Y$_{5}$Ir$_{3}$ (Cc), calcium incorporated on the yttrium sublattice ($\mathrm{Ca_{Y}}$) (5-fold site), 1 in 20 by r2SCAN meta-GGA => a-axis length 12.67 Å, cell length b 11.01 Å, lattice parameter c 6.260 Å, average nearest-neighbor distance at the 5-coordinate dopant site 3.080 Å, change in cell volume per atom -0.090 %
Zn3Mo2O9 (P21/m), S substituting for O (site 5 of 7), 1 in 36 by DFT (PBEsol) => energy of substitution 2.6 eV
Co6NiCu3 (P3m1) by MACE-MPA-0 (machine-learned potential) => enthalpy of formation 0.1 eV atom⁻¹
Sr$_{2}$Zn$_{2}$Sb$_{2}$O (P6$_{3}$/mmc), neutral interstitial strontium ($\mathrm{Sr_{i}}$), 42-atom cell by HSE06 hybrid DFT => theoretical largest gap near E$_{F}$ 1.000 eV, highest spin moment of any atom 0.000 μ_B
FePdAl$_{2}$ (P4/mmm), (110) surface, 4.1 Å film by AM05 => density of states N(E) averaged over approximately E$_{F}$ ± 0.2 eV 0.647 states/eV per atom, spin polarization around the Fermi energy -4.52 %, highest spin moment of any atom 2.391 μ_B
CoAuSn$_{2}$ (P-3m1) by HSE06 hybrid DFT => density of states N(E) averaged over approximately E$_{F}$ ± 0.4 eV 0.391 states/eV per atom, G$_{H}$ 46.30 GPa, E$_{Hill}$ 122.6 GPa, single-crystal elastic constant C11 168.5 GPa, single-crystal elastic constant C12 95.05 GPa, single-crystal elastic constant C13 73.40 GPa
Y$_{5}$Ge$_{3}$ (P6$_{3}$/mcm) by OFR2 => density of states N(E) averaged over approximately E$_{F}$ ± 0.4 eV 0.575 states/eV per atom
Cu$_{3}$Sn, thin (0001)-oriented layer, about 8 Å thick, with Al for the outermost Sn by DFT (PBEsol) => density of states N(E) averaged over approximately E$_{F}$ ± 0.2 eV 0.471 states/eV per atom
BaCa$_{4}$Zn (P4/mmm) by DFT (PBEsol) => single-crystal elastic constant C33 26.53 GPa, single-crystal elastic constant C44 13.34 GPa, Poisson's ratio (Hill) 0.257, v$_{L}$ (polycrystal) 3.486 km/s, polycrystalline transverse sound velocity 1.992 km/s, θ$_{D}$ from elastic constants 197.8 K
Fe$_{2}$S$_{3}$N (Pm) by MACE-MPA-0 (machine-learned potential) => G$_{H}$ 95.51 GPa, E$_{Hill}$ 240.2 GPa, highest Γ-point phonon frequency of the simulation cell 435.5 1/cm, formation energy referenced to the Pnnm phases of FeN$_{2}$ and FeS$_{2}$ 255.8 meV per atom, Poisson's ratio (Hill) 0.257, v$_{L}$ (polycrystal) 7.575 km/s
Pd$_{2}$Ni$_{3}$ (Pm) by MACE-MPA-0 (machine-learned potential) => G$_{H}$ 60.68 GPa, E$_{Hill}$ 163.8 GPa, highest Γ-point phonon frequency of the simulation cell 244.8 1/cm, Poisson's ratio (Hill) 0.349, v$_{L}$ (polycrystal) 5.105 km/s, polycrystalline transverse sound velocity 2.456 km/s
iridium monoboride (IrB) (P4/nmm), (100) surface, 8.5 Å film by HISS => theoretical band-gap energy 0.0 eV
As$_{2}$SSe$_{2}$ (R-3m) by HSE06+D3 => a-axis length 3.689 Å, lattice parameter c 27.84 Å, ρ 5.161 g/cm³, average distance from each atom to its closest neighbor 2.601 Å, mean interlayer distance 9.278 Å
MnNi$_{6}$Zn (P-6m2), neutral hydrogen interstitial ($\mathrm{H_{i}}$), 24-atom cell, from the pure elements by MACE-MPA-0 (machine-learned potential) => defect formation enthalpy ΔH$_{f}$ -0.2 eV
Mg$_{2}$Zn$_{2}$S$_{3}$Se (R3m), cadmium incorporated on the zinc sublattice ($\mathrm{Cd_{Zn}}$) (next to 4 S), 1 in 8 by SevenNet-l3i5 (machine-learned potential) => energy of substitution 0.3 eV
Y$_{4}$InSe$_{3}$ (I4/mmm) by r²SCAN+rVV10 => volume per atom 25 A^3/atom
ZrPt$_{2}$S$_{2}$Se$_{4}$ (Cm) by r²SCAN+D3(BJ) => average electron effective mass 0.43 m_0
HfTaSi$_{2}$C$_{4}$ (P3m1), (11-20) surface, 6.5 Å film by DFT (PBEsol) => surface formation energy 1.9 J/m^2
MgPd5Ag4 (P4/mmm), (110) surface, 4.5 Å film by HSE06 hybrid DFT (remark: doubtful: it includes the strain energy of another functional's geometry) => surface formation energy 1.1 J/m^2
Ca$_{2}$Rh$_{4}$NiB$_{4}$ (Fmmm), cobalt incorporated on the rhodium sublattice ($\mathrm{Co_{Rh}}$) (site 1 of 2), 1 in 12 by r²SCAN+rVV10 (remark: doubtful: it includes the strain energy of another functional's geometry) => energy of substitution 1.1 eV
calcium iridate (CaIrO$_{3}$) (Cmcm), antimony incorporated on the iridium sublattice ($\mathrm{Sb_{Ir}}$), 1 in 6 by r2SCAN meta-GGA => a-axis length 3.162 Å, cell length b 9.861 Å, lattice parameter c 7.318 Å, average nearest-neighbor distance at the 6-coordinate dopant site 2.006 Å, change in cell volume per atom 1.344 %
AlIn$_{2}$Ga$_{3}$As$_{2}$Sb$_{4}$ (C222) by HSE12s => density of states N(E) averaged over approximately E$_{F}$ ± 0.4 eV 0.335 states/eV per atom
Ca$_{4}$H$_{7}$F (P-43m) by r²SCAN0 => onset energy of strong light absorption (abs. coeff. 10/μm) 5.728 eV, reflectivity R(λ = 589 nm) 7.971 %, refractive index at 589 nm 1.787, extinction coefficient κ (λ = 589 nm) 0.000, refractive index at 193 nm 2.373, extinction coefficient κ (λ = 193 nm) 1.058
ceria (CeO2) (Fm-3m), Ge substituting for O, 12.5% Ge by PBE0-1/3 => theoretical largest gap near E$_{F}$ 2.465 eV, theoretical energy gap between occupied and unoccupied states 2.314 eV [experimental value: undoped CeO2 (fluorite, Fm-3m): band gap = 3.2 eV (single crystal, UV-visible absorption)]
Al4Hf2ZrC6 (R3m), N substituting for C (site 2 of 6), 1 in 24 by DFT (PBEsol) => density of states N(E) averaged over approximately E$_{F}$ ± 0.4 eV 0.116 states/eV per atom
AlInSe$_{5}$ (Cc) by DFT-LDA (remark: doubtful: it includes the strain energy of another functional's geometry) => formation energy referenced to the Cc phases of In$_{2}$Se$_{5}$ and Al$_{2}$Se$_{5}$ 4.488 meV per atom
Ga6P5Sb (Cm), (010) surface, 11.7 Å film by DFT-LDA (remark: doubtful: it includes the strain energy of another functional's geometry) => surface formation energy 1.0 J/m^2
BaMnGa$_{2}$Ge (P2/m) by r2SCAN meta-GGA => density of states N(E) averaged over approximately E$_{F}$ ± 0.4 eV 0.364 states/eV per atom
MgPd$_{4}$As$_{2}$ (P1), neutral interstitial palladium ($\mathrm{Pd_{i}}$), 28-atom cell, from the pure elements by DFT (PBEsol) => defect formation enthalpy ΔH$_{f}$ 0.1 eV
Ti6N2O (P-31m) by HSE06 hybrid DFT => density of states N(E) averaged over approximately E$_{F}$ ± 0.4 eV 0.440 states/eV per atom
manganese dioxide (MnO$_{2}$) (Pnnm), neutral vacancy on the manganese sublattice ($\mathrm{V_{Mn}}$), 24-atom cell, O-rich by HSE06 hybrid DFT (remark: doubtful: it includes the strain energy of another functional's geometry) => defect formation enthalpy ΔH$_{f}$ 7.6 eV
IrAl$_{3}$ (P6$_{3}$/mmc) by vdW-DF-cx => density of states N(E) averaged over approximately E$_{F}$ ± 0.4 eV 0.226 states/eV per atom